Computed values

[PET-OMat-S+D3(BJ) (machine-learned potential)] hexagonal BaBr2 (space group P-62m), -3% uniaxial strain along [1-100]: volume per atom = 33.6 Å3/atom [observed: unstrained BaBr2 (Pnma): volume = 33.90 Å³/atom (diffraction)]